LDA predicts that monoclinic AgBrCl [P2/m] has a density of electronic states g(E) within roughly 0.4 eV on either side of the Fermi level of 0.762 states/eV per atom. r²SCAN predicts that tetragonal MoIr [P4/mmm] (remark: without LO-TO splitting) has a maximum zone-center phonon frequency (no LO-TO splitting) of 164 cm^-1. HSE12 gives monoclinic NiPt₂Au₉ [C2/m] (biaxially strained by +3% in the (001) plane) (remark: doubtful: the cells may be in different spin or electronic states, so their differences needn't come from the stated change) a density of electronic states g(E) within roughly 0.4 eV on either side of the Fermi level of 0.324 states/eV per atom and an energy relative to the unstrained structure of 16.02 meV atom⁻¹. HSE gives CaSn2S3 [P-3m1] (remark: doubtful: it includes the strain energy of another functional's geometry) an E_f of -1.0 eV atom⁻¹. MACE-MPA-0 (machine-learned potential) gives CoInSb [F-43m] a bulk modulus B_0 of 75 GPa. HISS predicts that red zinc diphosphide (uniaxial [001] strain of -0.75%) has a calculated lowest direct bandgap of 2.536 eV. As measured, unstrained ZnP2 (P43212) has a smallest direct gap of 2.46 eV (at an unstated temperature). HSE gives AgGaSiSe4 [I-4] a calculated band gap of 2.6 eV. Experimentally, AgGaSiSe4 (orthorhombic) has a band gap of 2.42 eV (100 K). LDA (VWN) gives tetragonal MgZr₄Cu [P4/mmm] a calculated band gap of 0.0 eV.